Simulation summary

We ran PBEsol on Ni in Fm-3m and found that its V/N is 10.4 Å³ per atom. Measurements on Ni (Fm-3m) find a volume of 10.94 Å³/atom (diffraction).
We ran PBE on PtCo₂Pd in C2/m and found that its total magnetic moment per atom is 1.08 μB per atom.